perovskite NdMnO3: theory against experiment

### Highest zone-center phonon (calculated without LO-TO splitting)
| source | value | notes |
|---|---|---|
| r2SCAN+U | 601 cm⁻¹ | calculated |
| expt. | 606.2 cm⁻¹ | polarized micro-Raman at room temperature |

### Volume
| source | value | notes |
|---|---|---|
| r2SCAN+U | 12.08 Å³/atom | calculated |
| r2SCAN | 11.78 Å³/atom | calculated |
| PBE+U | 12.45 Å³/atom | calculated |
| HSE06 | 12.04 Å³/atom | calculated |
| r2SCAN+U+rVV10 | 11.94 Å³/atom | calculated |
| expt. | 11.90 Å³/atom | diffraction |
| expt. | 11.95 Å³/atom | diffraction |

### Curie-Weiss temperature
| source | value | notes |
|---|---|---|
| r2SCAN+U fit to orders | 265 K | calculated |
| expt. | 30 K | approximate, from linear high-temperature 1/chi, magnetic susceptibility |
| expt. | 45 K | Curie-Weiss fit 300-750 K |